Computed values

According to HSE06+D3(BJ), monoclinic BiSb3As4Se4 [Cm] has a computed energy band gap of 0.00 eV. At the rev-vdW-DF2 level, rhombohedral In2AlGaSe6 [R3m] (-0.75% uniaxial strain parallel to [11-20]) shows an electron effective mass m* of 0.10 m₀. According to DFT-PBEsol, tetragonal YTiGe [P4/nmm] has a bulk modulus K of 94 GPa. According to DFT-PBEsol, hexagonal BaAu3Cu2 [P6/mmm] has a lowest zone-centre optic mode frequency (negative when imaginary) of 64.94 cm⁻¹. At the DFT-r2SCAN level, Ba2HgBi2 [Ibam] shows a density of 7.355 g/cm³, an avg. NN distance rNN of 3.202 Å, a unit-cell parameter a of 7.445 Å, a b lattice parameter of 14.67 Å, a lattice parameter c of 7.384 Å and an average distance from the Hg site to its 4 nearest neighbors of 3.042 Å. At the DFT-r2SCAN level, cubic Co3CuO [Pm-3m] shows a bulk modulus K of 180 GPa. According to PET-OMat-S (machine-learned potential), RuRh4Si5 [Cmmm] has a ΔHf of -0.54 eV/atom. According to DFT-HSE06, hexagonal dinickel germanide [P63/mmc] has a density of states within about 0.2 eV of the Fermi energy of 0.364 states/eV per atom. According to PET-OMat-S (machine-learned potential), Sc5PdAl4 [P4/mmm] has a G_VRH of 37.52 GPa, a Hill Young's modulus EH of 97.49 GPa, an elastic stiffness c11 of 102.5 GPa, an elastic stiffness c12 of 73.83 GPa, an elastic stiffness c13 of 72.51 GPa and an elastic stiffness c33 of 89.09 GPa. At the DFT-PBEsol level, hexagonal LiSr2AgP2 [P-6m2] shows a mh* (harmonic average over directions) of 0.137 m₀, a G_VRH of 39.64 GPa, a Hill Young's modulus EH of 96.25 GPa, an elastic stiffness c11 of 129.8 GPa and an elastic stiffness c12 of 36.82 GPa. At the MACE-MPA-0 (machine-learned potential) level, anti-CdCl2-type cesium oxide [R-3m] shows a V/N of 38.3 Å³ per atom. Experimentally, Cs2O (R-3m) has a volume of 33.10 Å³/atom (diffraction). According to DFT-PBEsol, cubic Sn3P4 [P-43m] (using the Ge3P4 cell parameters) has a computed energy band gap of 0.00 eV. According to SevenNet-0 (machine-learned potential), hexagonal TiWIr6 [P-6m2] has a ΔHf of -0.55 eV/atom. According to DFT-HSE06, tetragonal HfCoIn5 [P4/mmm] has an elastic stiffness c33 of 142.0 GPa, an elastic stiffness c44 of 27.78 GPa, a Voigt-Reuss-Hill Poisson ratio ν_VRH of 0.329, a longitudinal sound velocity vl (polycrystalline) of 3.835 km s⁻¹, a S-wave velocity of the polycrystalline material of 1.935 km s⁻¹ and a θD from the mean sound velocity of 235.4 K. According to DFT-HSE06, monoclinic Au3Bi3Te5Se [Cm] has a mh* (harmonic average over directions) of 0.269 m₀. According to DFT-HSE06, hexagonal LaAu [P63/mmc] (using the LaPt cell parameters) has a computed energy band gap of 0.00 eV.